DFT results

Lu6SeS12 [R-3] was studied in MS1 (remark: doubtful: it includes the strain energy of another functional's geometry), where its ΔE_f equals -1.53 eV atom⁻¹.
Within evGW@r²SCAN, barium fluorotitanate [R-3m] (uniaxial strain ε = -1.2% along [11-20]) is found to have a theoretical minimum direct energy gap of 10.93 eV.
Within RPA@r²SCAN, B2PN [P-4m2] is found to have a ΔE_f of -0.36 eV atom⁻¹.
SrMgAg2 [R-3m] was studied in DFT-PBEsol, where its lowest q = 0 optical phonon frequency ν_opt (minus sign if imaginary) equals 84.66 cm⁻¹, its e-ph resistivity at 300 K (I ∥ ab) equals 6.616 micro-ohm cm, its ρ_ph(300 K) along c equals 17.35 micro-ohm cm, its electron-phonon interaction constant lambda equals 0.265 and its mean free path of electrons at 300 K equals 16.02 nm.
Hg2CdMgSe4 [Pm] was studied in DFT-r2SCAN, where its volume equals 28.5 Å^3/atom.
GaCdPSe [R3m] was studied in DFT-PBEsol (remark: doubtful), where its average high-frequency dielectric constant equals 10.39 and its zero-frequency electronic refractive index (directional average) equals 3.223.
Within DFT-r2SCAN, Ga4NAs3 [Amm2] (remark: without LO-TO splitting) is found to have a highest Γ-point phonon frequency of 485 cm⁻¹.
Ba3Sb2O8 [R-3m] ((0001) biaxial strain, ε = -1.2%) was studied in DFT-PBEsol, where its energy relative to the unstrained structure equals 1.584 meV per atom and its mean in-plane normal stress in the tension-positive convention equals -1.250 GPa.
diiron phosphide [I4/mcm] was studied in WC (remark: doubtful: it includes the strain energy of another functional's geometry), where its ΔE_f equals -0.32 eV atom⁻¹. In the lab, Fe2P (P-62m) shows a formation enthalpy of -38.5 kcal/mol (298 K).
CoCu2In [P4/mmm] was studied in DFT-HSE06 (remark: doubtful: it includes the strain energy of another functional's geometry), where its ΔE_f equals 0.28 eV atom⁻¹.
InMg3Ba2 [R-3m] (lattice fixed to that of Ba2Mg3Al) was studied in DFT-r2SCAN, where its lowest q = 0 optical phonon frequency ν_opt (minus sign if imaginary) equals 79.65 cm⁻¹.
TiMoWC3 [P-6] was studied in BLYP, where its DOS within ~0.2 eV of E_F equals 0.715 states/eV per atom.
ZnSrCaN2 [I4mm] was studied in DFT-HSE06, where its theoretical minimum direct energy gap equals 1.729 eV.
AgBTe2 [C2/m] was studied in DFT-HSE06, where its ΔE_f equals 0.07 eV atom⁻¹.
Within DFT (LDA), AlAg3La [Cm] is found to have a DOS within ~0.2 eV of E_F of 0.506 states/eV per atom.
ZnCoLu [Imma] (lattice fixed to that of ScCoZn) was studied in DFT-PBEsol, where its nearest-neighbor distance averaged over all atoms equals 2.556 Å and its mean Lu-site bond distance (CN = 16) equals 2.936 Å.
Within mBEEF, HgCdMg2S2Se2 [Pmm2] is found to have a theoretical band-gap energy of 1.70 eV.
Within DFT-HSE06, Sn4Mg2S5Se [Pmm2] (lattice fixed to that of Mg2Pb4S5Se) is found to have a theoretical minimum direct energy gap of 1.069 eV.
Within DFT-r2SCAN, hexagonal trilithium antimonide [P63/mmc] is found to have a theoretical minimum direct energy gap of 2.293 eV. In the lab, Li3Sb (Fm-3m) shows a smallest direct gap of 3.1 eV (film, optical).
thortveitite-type scandium digermanate [C2/m] ((100) biaxial strain, ε = +3%) was studied in MACE-MPA-0 (machine-learned potential), where its volume equals 13.2 Å^3/atom.
SnNiF6 [R-3] (uniaxial strain ε = -3% along [0001]) was studied in PBEsol+DMFT, where its largest long-lived d-shell local moment in the paramagnetic state equals 1.930 μ_B and its maximum instantaneous local moment of a d shell equals 1.948 μ_B.
Within DFT-r2SCAN, Zn3Hg2CdSe6 [P3m1] is found to have a ΔE_f of -0.60 eV atom⁻¹.
Within rVV10, Se5S3 [P1] (remark: without LO-TO splitting) is found to have a highest Γ-point phonon frequency of 386 cm⁻¹.
Within DD-RSH-CAM, zinc monoxide [F-43m] (uniaxial strain ε = -0.8% along [110]) is found to have a theoretical minimum direct energy gap of 3.750 eV. Experiment gives unstrained ZnO (zinc blende, F-43m) a band gap of 3.27 eV.